CsNa5Bi2 (P3m1), (11-20) surface, 10.9 Å film by DFT-HSE06 -> calculated E_gap 0.48 eV
Sr2Au (Pnnm), (001) surface plane, t_film = 4.5 Å by optB88-vdW -> calculated E_gap 0.00 eV
K3AuBr2 (Immm) by AM05 -> calculated E_gap 3.40 eV
Cd5Se3Te2 (I-4m2) by DFT-HSE06 -> calculated E_gap 1.30 eV [experimental value: CdSe0.6Te0.4 (hexagonal, P63mc): band gap = 1.55 eV (film, optical absorption)]
MgInAl (P4/nmm), (100) surface, 6.2 Å film by DFT-HSE06 -> calculated E_gap 0.00 eV
Sc2Ag2C (R-3m), (10-11) surface, 11.2 Å film by DFT-HSE06 -> calculated E_gap 0.00 eV
RbKGeF6 (P3m1) by HSE06@PBE -> calculated E_gap 8.46 eV
ScInZnSe3 (P2_1/m) by sX-LDA -> calculated E_gap 1.29 eV
perovskite CaRuO3, (001) surface plane, t_film = 10.6 Å by DFT-r2SCAN -> calculated E_gap 0.00 eV [experimental value: bulk CaRuO3 (Pnma): band gap = 0 eV (a metal, no gap)]
BaPt2In (P6_3/mmc), (10-10) surface plane, t_film = 12.0 Å by DFT-HSE06 -> calculated E_gap 0.00 eV
RbAlO2 (I-42d), (110) surface, 15.8 Å film by HSE12s -> calculated E_gap 4.58 eV
MgTi2Nb (P4/mmm), (110) surface plane, t_film = 11.7 Å by DFT-HSE06 -> calculated E_gap 0.00 eV